Simulation summary

[PBEsol] Cs₄Cd₄P₂BiSb (P4mm), (1,1) superlattice: average volume per atom = 32.3 Å^3/atom
[PBEsol] Mg2YSiGe (Cmmm), 1 + 1 superlattice: average volume per atom = 20.1 Å^3/atom
[LDA] Zr₃Au₂In (P4/mmm): calculated band gap Eg = 0.00 eV
[N12] CuIn2AsS2 (I-4m2): calculated band gap Eg = 0.00 eV
[PBEsol] BaNiPdGa (P2₁/m), (2,2) superlattice: density of states N(E) averaged over approximately EF ± 0.4 eV = 0.560 states/eV per atom
[r2SCAN] Mn2Rh2Co2AlGa (P-4m2), 2 + 2 superlattice: density of states N(E) averaged over approximately EF ± 0.4 eV = 0.670 states/eV per atom, spin polarization near the Fermi level = 6.32 %, largest single-site spin moment (m_max) = 3.496 μ_B, μ_orb of the most magnetic element = 0.022 μ_B
[BLYP] sodium titanium disulfide (NaTiS₂) (P3̄m1) (remark: doubtful: it includes the strain energy of another functional's geometry): E_f = -1.48 eV/atom
[EAM (force field)] MoNi3Cu2Pd2 (Pm), 2 + 2 superlattice: average volume per atom = 13.1 Å^3/atom
[RPA@r2SCAN] titanium(III) nitride (TiN): E_f = -1.76 eV/atom [experiment: formation enthalpy -338 kJ/mol (fcc)]
[r2SCAN+D3(BJ)] MoAsP (Pmc21), 1 + 1 superlattice: E_f = -0.41 eV/atom
[EV93] SnHgSe₂, free-standing 2D crystal (remark: doubtful): electron affinity (EA) = 3.83 eV
[LDA] Ti2FeRh (Fm-3m) (remark: doubtful: it includes the strain energy of another functional's geometry): E_f = -0.60 eV/atom
[r2SCAN] Ga₄P₂SbAs (Cm), (1,1) superlattice: average volume per atom = 22.9 Å^3/atom
[PBEsol] Hf2Ru2SiGe (P-6m2), 2 + 2 superlattice: average volume per atom = 16.0 Å^3/atom
[HSE06] Mg₂Ag₂AsP (P4mm), (1,1) superlattice: calculated band gap Eg = 0.00 eV
[SevenNet-l3i5 (machine-learned potential)] FeNi₄ (I4/m): elastic stiffness constant C44 = 116.8 GPa, highest zone-center phonon frequency of the computed cell = 241.9 cm-1, ν (Hill average) = 0.309, aggregate compressional wave velocity VP = 5.573 km/s, vt (polycrystal) = 2.931 km/s, Debye characteristic temperature from elastic data = 439.7 K
[SevenNet-0 (machine-learned potential)] Cr₂HfZrTa₂C₆ (Pmn2₁), (2,2) superlattice (remark: not the ground state): G_Hill = 118.0 GPa, isotropic Young's modulus in the Voigt–Reuss–Hill (VRH) scheme = 306.7 GPa, ν (Hill average) = 0.299, aggregate compressional wave velocity VP = 6.396 km/s, vt (polycrystal) = 3.423 km/s, Debye characteristic temperature from elastic data = 510.3 K
[r2SCAN+D3(BJ)] GeSeS (Pmmn), (4,4) superlattice (remark: doubtful): orientationally averaged effective hole mass (harmonic average) = 0.772 m_e
[PBEsol] Cd2Hg2SeTe3 (P3m1), 2 + 2 superlattice: E_f = -0.29 eV/atom
[MACE-MPA-0 (machine-learned potential)] Ti₂CuAl₂ (I4mm): K0 = 131 GPa
[r2SCAN+rVV10] cubic antiperovskite Sr₃SiO: average volume per atom = 25.2 Å^3/atom [experiment: Sr3SiO (Pnma): volume 25.54 Å³/atom (diffraction)]
[mBEEF] NdPt₂Si₂ (I4/mmm): density of states N(E) averaged over approximately EF ± 0.4 eV = 1.112 states/eV per atom, spin polarization near the Fermi level = 45.84 %, largest single-site spin moment (m_max) = 3.065 μ_B
[HSE06] Fe₂Co₄ZnSi (P4/mmm), (1,1) superlattice (remark: doubtful: it includes the strain energy of another functional's geometry): E_f = -0.30 eV/atom
[OFR2] tin antimonide (SnSb) (Pmma), (1,1) superlattice: density of states N(E) averaged over approximately EF ± 0.4 eV = 0.472 states/eV per atom
[PBEsol] Hf₄Mo (C2/m): E_f = 0.03 eV/atom
[r2SCAN] CuAuNiSn₂ (P3m1): crystallographic density Dx = 10.51 g/cm^3, ⟨dNN⟩ = 2.631 angstrom, length of lattice vector a = 4.334 angstrom, length of lattice vector c = 5.407 angstrom, average bond length from Cu to its 11 closest atoms = 2.751 angstrom
[PBEsol+DMFT] Nb₂B₃ (Cmcm): long-time d-shell moment in the paramagnet (maximum over sites) = 0.090 μ_B, maximum instantaneous local moment of a d shell = 1.682 μ_B, mass enhancement factor = 1.062
[rVV10] 4Hb-tantalum disulphide: E_f = -1.15 eV/atom [experiment: TaS2 (hexagonal): formation enthalpy -354 kJ/mol (298 K)]
[revTPSS] Hf₃Zr₃MnInBi (P3), (2,2) superlattice: density of states N(E) averaged over approximately EF ± 0.4 eV = 1.013 states/eV per atom
[PET-OMAD-S (machine-learned potential)] Ag2AuIn (P3m1): average volume per atom = 18.1 Å^3/atom
[LDA] CrIr (Pmma): density of states N(E) averaged over approximately EF ± 0.4 eV = 0.926 states/eV per atom
[PET-MAD-S 1.6 (machine-learned potential)] In₄HgSeTe₂ (P2/m): G_Hill = 16.47 GPa, isotropic Young's modulus in the Voigt–Reuss–Hill (VRH) scheme = 43.11 GPa, ν (Hill average) = 0.309, aggregate compressional wave velocity VP = 2.853 km/s, vt (polycrystal) = 1.501 km/s, Debye characteristic temperature from elastic data = 164.1 K